crystal	space group	system	functional	remark	result	experiment
RbLiBr$_{2}$	Immm	-	DFT-PBEsol	-	lowest zone-center optical phonon frequency (negative if imaginary) 21.56 cm^-1	-
Pd$_{6}$AgSb	P4/mmm	Li$_\text{Ag}$ defect, 1 in 4	PET-OMat-S (machine-learned potential)	-	substitutional energy -0.89 eV	-
Ag$_{6}$TaNbS$_{8}$	P$\bar{4}$m2	V$_\text{Ag}^{×}$ defect (site 3 of 3), 32-atom cell	DFT-r2SCAN	-	mean outward displacement of first-shell atoms from the defect site -0.086 angstrom; largest atomic shift in the host crystal 0.087 angstrom	-
Co$_{2}$Zr$_{2}$TiGe$_{4}$	Cm	-	DFT-r2SCAN	-	density of states N(E) averaged over approximately E$_{F}$ ± 0.4 eV 0.601 states/eV per atom; Co$_{2}$Ti$_{3}$Ge$_{4}$–Co$_{2}$Zr$_{3}$Ge$_{4}$ mixing energy (C2/m endmembers as reference) -8.652 meV atom⁻¹	-
A15 Nb$_{3}$Te	-	Li$_\text{Nb}$ defect, 16.7% Li	rev-vdW-DF2	-	density of states N(E) averaged over approximately E$_{F}$ ± 0.4 eV 0.693 states/eV per atom	-
Sr2MgZn	Fm-3m	(110) surface, 5.6 Å film	DFT-r2SCAN	-	work function φ 2.77 eV	-
Mg$_{4}$Si$_{3}$GeP$_{2}$As$_{6}$	P1	-	DFT-HSE06	-	Mg$_{2}$Si$_{2}$PAs$_{3}$–Mg$_{2}$Ge$_{2}$PAs$_{3}$ mixing energy (C2 endmembers as reference) 0.581 meV atom⁻¹	-
Rb2CdSnTe4	I-42m	-	DFT-HSE06	-	calculated maximum bandgap in the neighbourhood of the Fermi energy 1.667 eV; calculated HOMO-LUMO gap 1.667 eV	-
SrMgBiI	R$\bar{3}$m	-	rVV10	-	bulk modulus B$_{0}$ 23 GPa	-
GeSi$_{2}$C$_{3}$	Cm	V$_\text{C}^{×}$ defect (site 3 of 3), 54-atom cell, from the pure elements	DFT (LDA)	doubtful: it includes the strain energy of another functional's geometry	energy of formation 2.31 eV	-
Fe$_{3}$Co$_{2}$Pt$_{3}$Ni$_{4}$	Pm	V$_\text{Ni}^{×}$ defect (next to 3 Co, 4 Fe, 3 Ni and 2 Pt), 24-atom cell, from the pure elements	DFT-PBEsol	-	energy of formation 2.08 eV	-
LaPd$_{2}$Sn$_{2}$ (010)	C2/m	3.4 Å film	DFT-HSE06	doubtful: it includes the strain energy of another functional's geometry	E$_{surf}$ 1.26 J/m2	-
Sr2CdTeO6	C2/m	(010) surface, 5.7 Å film	r²SCAN+D4	-	calculated bandgap 1.71 eV	bulk Sr2CdTeO6 (P21/c): band gap 3.8 eV (powder, diffuse reflectance)
Pt$_{2}$SSe$_{3}$	Pm	two-dimensional structure, 1 layer	r²SCAN+rVV10	-	ΔH$_{f}$ -0.37 eV per atom	-
Mg$_{3}$TaIr$_{4}$	P4/mmm	-	DFT-r2SCAN	-	cell length a 4.388 angstrom; lattice parameter c 6.229 angstrom	-
V$_{4}$FeCo$_{3}$Pt$_{2}$Ni$_{6}$	C2	-	DFT-r2SCAN	-	net magnetic moment μ 0.77 μB per atom	-